compound; space group; system; theory; remark; highest-frequency Γ mode without LO–TO splitting [1/cm]; experimental value
TiMoC; R3m; -; SevenNet-l3i5 (machine-learned potential); without LO-TO splitting; 585; -
MgB2SnO6; R-3; -; PET-OMAD-S (machine-learned potential); without LO-TO splitting; 1222; -
MgHg; Pm-3m; -; GGA-PBEsol; without LO-TO splitting; 165; -
B2 cesium chloride; -; at p = 4.5 GPa; GGA-PBEsol; without LO-TO splitting; 144; CsCl (Pm-3m): highest zone-centre phonon = 101 cm⁻¹ (film, far-infrared transmission)
B2 RuAl; Pm-3m; -; r2SCAN meta-GGA; without LO-TO splitting; 323; -
TaTiCo6; P-6m2; -; r2SCAN meta-GGA; without LO-TO splitting; 311; -
Ga2NP; P-4m2; -; GGA-PBEsol; without LO-TO splitting; 492; -
GaP (gallium phosphide); -; (111)-plane biaxial strain: -3%, cell clamped out of plane; GGA-PBEsol; without LO-TO splitting; 385; unstrained GaP (zincblende, F-43m): highest zone-centre phonon = 365 cm⁻¹ (quoted experimental phonon frequency)